DFT results

| Crystal | Space group | System | expt. | Method | Calculated smallest direct gap [eV] |
|---|---|---|---|---|---|
| hexagonal WO₃ | P6/mmm, hexagonal | - | WO3 (P21/c): smallest direct gap 3.5 eV (direct optical gap, photoelectrochemical) | GW (G0W0 from PBE) | 1.912 |
| sphalerite (ZnS) | - | - | band gap 3.68 eV (zincblende, 300 K) | HSE06@PBE | 3.401 |
| zincblende SnC | - | - | - | GW (G0W0 from LDA) | 1.398 |
| WSeS | P-6m2, hexagonal | -1.2% biaxial strain in the (0001) plane | WSeS (alloy, P63/mmc): optical gap 1.77 eV (1 layer, micro-photoluminescence peak) | HSE06@PBE | 2.205 |
| YScAlN₃ | Imm2, orthorhombic | - | - | DFT (PBE) | 1.081 |
| ordered GaP₀.₂₅As₀.₇₅ | I-42m, tetragonal | -4.5% biaxial strain in the (001) plane | GaP0.25As0.75 (alloy, F-43m): band gap 1.72 eV (film, photoluminescence) | HSE06@PBE | 1.447 |
| BiAlO₃ | R-3c, rhombohedral | at 2 GPa | - | LDA (VWN) | 2.672 |
| ordered Ga₀.₇₅Al₀.₂₅N | Pm, monoclinic | at 4 GPa | Ga0.75Al0.25N (alloy, P63mc): band gap 3.95 eV (film, 106 nm, 300 K, spectroscopic ellipsometry) | HSE06@PBE | 3.889 |
| Sc₃Si₂N₃O₄ | I-4m2, tetragonal | at 7.5 GPa | - | DFT (PBEsol) | 2.360 |
| ordered AlP₀.₅As₀.₅ | R3m, rhombohedral | -3.6% biaxial strain in the (11-20) plane, other dimensions held | - | PBE0@PBE | 3.393 |
| CdI₂ | - | isolated sheet, -3% biaxial strain in its plane | - | HSE06@PBE | 3.564 |
| GeS | Fm-3m | on the lattice of GeSe | unstrained GeS (Pnma): smallest direct gap 1.59 eV (single crystal, 295 K, photoreflectance) | HSE06 hybrid DFT | 0.696 |
| In2GaAlN4 | P3m1 | - | - | HSE06@PBE | 1.354 |
| CsPbBrCl₂ | P4/mmm, tetragonal | - | CsPbBrCl2 (alloy, Pnma): band gap 2.88 eV | DFT-LDA | 1.184 |
| Na₂SiO₃ | Cmc2₁, orthorhombic | - | - | GW (G0W0 from PBE) | 7.121 |
| HgCdSe2 | P3m1 | - | - | HSE06 hybrid DFT | 0.194 |
| LiAgGa₂S₄ | I-42m, tetragonal | - | - | DFT (PBEsol) | 1.469 |
| CaHI | P6₃/mmc, hexagonal | - | - | PBE0@PBE | 5.182 |
| CdZn5O6 | P3m1 | - | - | HSE06@PBE | 1.718 |
| ordered PbS₀.₉Se₀.₁ | C2/m, monoclinic | +3% uniaxial strain along [001] | - | DFT (PBEsol) | 0.338 |
| RbAlO2 | Fd-3m | -1.5% biaxial strain in the (110) plane | - | DFT (PBE) | 3.433 |
| rhombohedral BaTiO₃ | R3m, rhombohedral | - | BaTiO3 (tetragonal, P4mm): smallest direct gap 3.13 eV (single crystal, 298 K, from k^2 extrapolation, optical absorption edge) | HSE06 hybrid DFT | 4.019 |
| HgZnS2 | P3m1 | on the lattice of HgZnSe2 | - | HSE06 hybrid DFT | 1.003 |
| ordered AlP₀.₄As₀.₆ | R3m, rhombohedral | - | - | HSEsol | 2.869 |
| Pb₂BiTaO₆ | Pmm2, orthorhombic | - | - | PBE0@PBE | 3.220 |
| CdHgZn₂S₄ | P3m1, trigonal | -1.2% biaxial strain in the (0001) plane | - | DFT (PBEsol) | 0.657 |
| SrAgOF | P4/nmm, tetragonal | at 2 GPa | - | HSE06@PBE | 1.605 |
| HfSi₂O₆ | C222, orthorhombic | - | - | HSE06 hybrid DFT | 6.836 |
| Na₃GaF₆ | Fm-3m, cubic | - | - | HSEsol | 7.791 |
| Ga₆AlAs₆Sb | Cm, monoclinic | +1.6% biaxial strain in the (001) plane | - | HSE06@PBE | 0.837 |
| rhombohedral BiFeO₃ | - | at 3 GPa | - | DFT (PBEsol) | 1.114 |
| WMoO6 | P21 | - | - | optB88-vdW | 1.268 |